{"formula": "ZrGa2-type Al₂Ti", "xc": "DFT-LDA", "volume [Å³/atom]": 15.2, "experiment": "volume = 16.09 Å³/atom (diffraction)"}
{"formula": "W5Mo4", "sg": "I4/mmm", "case": "-3% biaxial strain in the (100) plane", "xc": "PET-OMAD-S (machine-learned potential)", "volume [Å³/atom]": 15.0}
{"formula": "intermetallic MgMnPt₂", "sg": "Cmmm, orthorhombic", "xc": "BEEF-vdW", "volume [Å³/atom]": 15.8}
{"formula": "CaN₂Si", "sg": "I4̄2d, tetragonal", "xc": "GGA-PBEsol", "volume [Å³/atom]": 11.9, "experiment": "CaN2Si (Pbca): volume = 12.11 Å³/atom (150 K, diffraction)"}
{"formula": "magnesium gold gallium selenide Mg₂AuGaSe₄", "sg": "I4̄2m, tetragonal", "case": "under 2 GPa pressure", "xc": "GGA-PBEsol", "volume [Å³/atom]": 24.2}
{"formula": "intermetallic TaPt", "sg": "P4/mmm, tetragonal", "xc": "DFT-LDA", "volume [Å³/atom]": 15.5}
{"formula": "copper titanium telluride Cu₄TiTe₄", "sg": "I4̄2m, tetragonal", "xc": "GGA-PBEsol", "volume [Å³/atom]": 22.9}
{"formula": "intermetallic Zr₄RuCu", "sg": "P4/mmm, tetragonal", "xc": "revTPSS", "volume [Å³/atom]": 18.9}
{"formula": "intermetallic V₄Cr", "sg": "R3̄m, rhombohedral", "xc": "r²SCAN", "volume [Å³/atom]": 12.8}
{"formula": "intermetallic Ti₄PdHg", "sg": "P4/mmm, tetragonal", "xc": "GGA-PBEsol", "volume [Å³/atom]": 16.6}
{"formula": "AlAsInP", "sg": "P4̄m2, tetragonal", "xc": "r²SCAN", "volume [Å³/atom]": 24.2}
{"formula": "Ag2HgSiOTe3", "sg": "Cm", "xc": "HSE", "volume [Å³/atom]": 28.9}
{"formula": "D03 AlCu₃", "xc": "SCAN", "volume [Å³/atom]": 11.9}
{"formula": "TaIrZn", "sg": "Imm2", "xc": "r²SCAN", "volume [Å³/atom]": 15.1}
{"formula": "barium gold thallium oxide Ba₂AuTlO₄", "sg": "P4/mmm, tetragonal", "xc": "DFT-LDA", "volume [Å³/atom]": 19.0}
{"formula": "intermetallic RhPtNiAl₃", "sg": "P3m1, trigonal", "xc": "r²SCAN", "volume [Å³/atom]": 13.2}
{"formula": "NbIr3", "sg": "Pm-3m", "case": "+1% uniaxial strain along [110]", "xc": "rev-vdW-DF2", "volume [Å³/atom]": 15.1, "experiment": "unstrained NbIr3 (Pm-3m): volume = 14.75 Å³/atom (diffraction)"}
{"formula": "intermetallic LaAu₅Zn", "sg": "I4̄m2, tetragonal", "xc": "r²SCAN", "volume [Å³/atom]": 19.6}
{"formula": "NiAs-type MgO", "sg": "P6₃/mmc, hexagonal", "xc": "vdW-DF-C09", "volume [Å³/atom]": 9.7, "experiment": "MgO (Fm-3m): volume = 9.34 Å³/atom (296 K, diffraction)"}
{"formula": "AsIn₃S₃", "sg": "Cm, monoclinic", "case": "[001] axis strained uniaxially by +3%", "xc": "MACE-MPA-0+D3(BJ) (machine-learned potential)", "volume [Å³/atom]": 27.8}
{"formula": "ordered Ta₀.₅Nb₀.₅As₂", "sg": "P1, triclinic", "xc": "HISS", "volume [Å³/atom]": 17.7}
{"formula": "Y2Hf2GeSi", "sg": "P4mm", "xc": "DFT-LDA", "volume [Å³/atom]": 21.3}
{"formula": "Ta4NbMo7", "sg": "I4/mmm", "xc": "r²SCAN", "volume [Å³/atom]": 16.5}
{"formula": "intermetallic W₂RuNi", "sg": "Pmm2, orthorhombic", "xc": "PET-OMat-S (machine-learned potential)", "volume [Å³/atom]": 14.3}